Simulation summary

Formula; Symmetry; Method; Result; measured
V3La5N10; P4mm, #99; r2SCAN; mean atomic volume 13.9 Å^3/atom; -
GaZnIr3Cr; P4/nmm, #129; r2SCAN; "crystallographic density D_x 15.47 g/cm3; energy above the convex hull of competing phases 15 meV per atom; cohesive energy of the solid 5.19 eV per atom; density of states at the Fermi level 0.29 per eV per atom"; -
BiBr2Cl; Imma, #74; PBE; "crystallographic density D_x 3.30 g/cm3; energy above the convex hull of competing phases 59 meV per atom; cohesive energy of the solid 2.48 eV per atom"; -
C3H4O2Se; P1; r2SCAN+D4; magnetic moment 0.00 Bohr magnetons per atom; -
Al2Se3; Cmc2_1, #36; HSE06; magnetic moment 0.00 Bohr magnetons per atom; -
K4Se3; R-3m, #166; G0W0 with the Bethe-Salpeter equation (from r2SCAN); "calculated optical gap E_opt from G_0W_0 plus the Bethe-Salpeter equation 2.35 eV; lowest direct exciton energy (G0W0+BSE) 2.35 eV; calculated exciton binding energy included in the optical gap 0.82 eV"; -
MnHgS2; I-42d, #122; r2SCAN+rVV10; mean atomic volume 23.1 Å^3/atom; -
Cs2Pt; P63/mmc; r2SCAN+rVV10; mean atomic volume 36.0 Å^3/atom; -
rutile VO2; -; HSE06; formation energy per atom -2.57 eV per atom; formation enthalpy = -713 kJ/mol (tetragonal)
Mn2BaP2; I4/mmm, #139; r2SCAN; "maximum local magnetic moment 3.70 μ_B; saturation magnetization 0.00 T"; ordered moment = 4.2 μB (ThCr2Si2-type tetragonal, powder, for Mn, neutron diffraction)
WAsOF7; P1, #1; r2SCAN+D4; calculated bandgap 4.40 eV; -
Li2RuO3; C2/m; r2SCAN; "crystallographic density D_x 5.18 g/cm3; energy above the convex hull of competing phases -7 meV per atom; cohesive energy of the solid 4.71 eV per atom; density of states at the Fermi level 0.02 per eV per atom"; -
Cs2PtAu2(CN)4; C2/m; r2SCAN, harmonic; "softest optical mode frequency at the Γ point (r2SCAN, negative for an unstable mode) 17 1/cm; highest Γ-point phonon frequency without LO-TO splitting (r2SCAN) 2209 1/cm; min. cell-doubling phonon freq. (r2SCAN, imaginary as negative) -24 1/cm; wavenumber of the largest imaginary mode at the r²SCAN level (written as negative, 0 if absent) -24 1/cm; max. phonon freq. (r2SCAN) 2211 1/cm"; -
FrKAu2Cl6; P21/m; HSEsol; magnetic moment 0.00 Bohr magnetons per atom; -
Na3LaAl2P4; Cm; HSE06; calculated min. direct gap 2.15 eV; -
Cs2YInCl6; Fm-3m; r2SCAN+rVV10; formation energy per atom -2.24 eV per atom; -
AgSmAs2; P4/nmm, #129; r2SCAN; mean atomic volume 21.2 Å^3/atom; -
Rb3Sb7; P63mc; r2SCAN; "crystallographic density D_x 3.06 g/cm3; energy above the convex hull of competing phases 33 meV per atom; cohesive energy of the solid 2.35 eV per atom"; -
V3BeN; Cmcm; r2SCAN; bulk modulus 230 GPa; -
Ru2SrB2; Fddd, #70; PBE; "crystallographic density D_x 6.73 g/cm3; energy above the convex hull of competing phases 42 meV per atom; cohesive energy of the solid 5.80 eV per atom; density of states at the Fermi level 0.50 per eV per atom"; -
HB3O5; P2_1, #4; QSGW; calculated bandgap 12.35 eV; -
Fe3NiLi2F12; P321, #150; r2SCAN+U; formation energy per atom -2.70 eV per atom; -
Cs2BaEuI6; P21/c; PBE; mean atomic volume 53.7 Å^3/atom; -
ZnS2; Pa-3, #205; PBE; magnetic moment 0.00 Bohr magnetons per atom; -